SnGe4S2Te3 (space group No. 8) / DFT-r2SCAN / theoretical direct band gap 0.502 eV
BaSr4La (space group No. 38) / PET-OMat-S (machine-learned potential) / lowest optical phonon frequency at Γ (imaginary shown as negative) 36.48 cm^-1
C20H8O2 (space group No. 14) / HSE06+D3 (remark: doubtful) / hole effective mass (harmonic mean over directions) 3.383 mₑ
BaFeS2O8 (space group No. 164), ε_[0001] = +1.5%, uniaxial / DFT-HSE06 / strain averaged over the two transverse directions -0.336 %
C26H10N4 (space group No. 2), at 8 gigapascals / SCC-DFTB+LJ (tight binding) / theoretical VBM–CBM gap 0.89 eV
CuW3 (space group No. 71) / DFT (LDA) / density of states N(E) averaged over approximately EF ± 0.2 eV 0.700 states/eV per atom / mean carrier speed at the Fermi energy 4.022 10⁵ m/s
rhombohedral bismuth (space group No. 166), ε_[11-20] = -0.75%, uniaxial / WC (remark: doubtful: the k-mesh, or the interpolation on it, may be too coarse) / density of states N(E) averaged over approximately EF ± 0.2 eV 0.124 states/eV per atom
1T-NbS2 (space group P-3m1), -1.5% uniaxial strain along [0001] / HSE06+D3(BJ) / theoretical VBM–CBM gap 0.00 eV; vs experimental value: unstrained NbS2 (P63/mmc): band gap = 0 eV (a metal, no gap)
InGaAlP3 (space group No. 156) / PET-MAD-S 1.6 (machine-learned potential) / formation energy per atom -0.51 eV atom⁻¹
La5Cd2Sn (space group No. 140) / AM05 / density of states N(E) averaged over approximately EF ± 0.4 eV 1.357 states/eV per atom
NaAlSe2 (space group I-42d), on the lattice of AgAlSe2 / DFT-PBEsol / ⟨ε∞⟩ 4.734 / mean long-wavelength refractive index 2.176 / refractive index difference ne − no 0.100
AgCu7 (space group No. 10) / PET-OMat-S (machine-learned potential) / Hill-averaged shear modulus GH 40.48 GPa / VRH Young's modulus 110.2 GPa / isotropic Poisson ratio (VRH) 0.361 / longitudinal wave velocity of the polycrystalline aggregate 4.529 km/s / transverse elastic wave velocity in the polycrystal 2.110 km/s / Debye temperature (elastic) 303.8 K
α-CO (space group P213), -1.2% uniaxial strain along [001] / rev-vdW-DF2 / cell volume per atom 21.0 Å³/atom
Zr2Co6B (space group Fm-3m) / SevenNet-0 (machine-learned potential) / lowest optical phonon frequency at Γ (imaginary shown as negative) 75.13 cm^-1
COTe (space group No. 160) / HSE06+D3 / density ρ 2.850 g/cm^3 / ⟨dNN⟩ 1.413 angstrom / a-axis lattice constant 7.056 angstrom / cell parameter along the c axis 6.309 angstrom / average Te-site bond length (first coordination sphere) 1.926 angstrom
bismuth niobate (BiNbO4) (space group No. 2) / r²SCAN0 / theoretical VBM–CBM gap 4.79 eV; vs experimental value: optical gap = 3.36 eV (at an unstated temperature, by diffuse reflectance, on a polycrystal)
Cd3STe2 (space group No. 44), biaxially strained by -1% in the (001) plane / WC / cell volume per atom 30.2 Å³/atom
Ga2AlN2P (space group No. 44) / revPBE0 / theoretical VBM–CBM gap 1.87 eV
ZrTi2NiSi4 (space group Pm), -3.6% biaxial strain in the (001) plane / DFT-PBEsol / density of states N(E) averaged over approximately EF ± 0.2 eV 0.571 states/eV per atom / strain energy 22.37 meV per atom / average in-plane normal stress (+ tensile, − compressive) -5.570 GPa
LiAs3O8 (space group No. 12), biaxially strained by +3% in the (001) plane / DFT-r2SCAN / average in-plane normal stress (+ tensile, − compressive) 7.181 GPa
tribarium tungstate (Ba3WO6) (space group No. 225), at 10 gigapascals / MN12-L / theoretical VBM–CBM gap 3.27 eV
Ba2BiNbO6 (space group I4/m) / DFT-r2SCAN / theoretical VBM–CBM gap 2.55 eV; vs experimental value: Ba2BiNbO6 (double perovskite, R-3): band gap = 2.8 eV (film, 300 K, UV-vis-NIR absorption)
hexagonal gallium phosphide, sheared by +4.5% between the [1-100] and [0001] axes / PET-OMAD-S (machine-learned potential) / strain energy 4.904 meV per atom / τ_shear 1.717 GPa
Cs3SO4H (space group No. 215), ε_[111] = +2%, uniaxial / HSE06+BSE / n at 589 nm including e–h interaction 1.768
Ti3Cu4 (space group No. 139), ε_[110] = +0.75%, uniaxial / DFT-PBEsol / density of states N(E) averaged over approximately EF ± 0.2 eV 0.555 states/eV per atom / spin polarization near the Fermi level 4.03 % / largest local spin magnetic moment μ_spin 0.218 μB / strain energy 0.381 meV per atom / uniaxial stress σ (positive in tension) 1.710 GPa; vs experimental value: unstrained Ti3Cu4 (I4/mmm): ordered moment = 0.17 μB (single crystal, for Ti, 5 K, single-crystal neutron diffraction)
Cd3Zn5S4Se4 (space group P3m1) / PET-OMAD-S (machine-learned potential) / B0 62 GPa
TiNb3CN3 (space group No. 160), under biaxial strain of -4.5% in the (10-10) plane, other dimensions fixed / MVS / density of states N(E) averaged over approximately EF ± 0.2 eV 0.337 states/eV per atom
Co3Ni (space group P-6m2), at 8 GPa / TPSS / theoretical VBM–CBM gap 0.00 eV
BaCa2Ag3O6 (space group No. 12) / DFT-r2SCAN / formation energy per atom -1.61 eV atom⁻¹
praseodymium oxysulfide (Pr2O2S) (space group No. 164) / DFT-r2SCAN / magnetization M 0.80 μ_B/atom
HfZrCo4 (space group F-43m) / DFT-r2SCAN / formation energy per atom -0.17 eV atom⁻¹
TaNbW2 (space group Pmmm), -1.5% biaxial strain in the (001) plane / vdW-DF-cx / theoretical VBM–CBM gap 0.00 eV